DFT results

KGeAs in P3m1
functional: SCAN+rVV10
calculated band gap: 0.43 eV

chalcopyrite ZnGeAs2 in I-42d, +2.4% (001) biaxial strain
functional: LAK
calculated band gap: 0.71 eV
experiment: unstrained ZnGeAs2 (I-42d): band gap 1.15 eV

Cs4IrO4 in C2/m
functional: PBEsol+SOC
calculated band gap: 0.18 eV

Pb2Ti3O8 in C2/m
functional: HSE
calculated band gap: 2.91 eV

Ni2InSn in P6_3/mmc
functional: HSEsol
calculated band gap: 0.00 eV

GeS2 in I-42d, +3% (001) biaxial strain
functional: HISS
calculated band gap: 4.41 eV
experiment: unstrained GeS2 (amorphous): optical gap 3.07 eV (298 K, Tauc gap)

NaNCO in R3m
functional: HSE
calculated band gap: 5.94 eV

Sc2Si in Cmcm, using the Y2Si cell parameters
functional: optB88-vdW
calculated band gap: 0.00 eV

Sr3Al2As4 in C2/c, (100) in-plane biaxial strain of +1.5%, no out-of-plane cell relaxation
functional: DD-PBE0
calculated band gap: 1.82 eV

AgNi2AlO4 in I-42m, +2.4% (110) biaxial strain
functional: PBEsol+U
calculated band gap: 0.00 eV

CsNa2I3 in P-3m1
functional: HSE
calculated band gap: 4.45 eV

Be3ZnS2Se2 in R3m, -3% biaxial strain in the (0001) plane
functional: B1WC
calculated band gap: 2.21 eV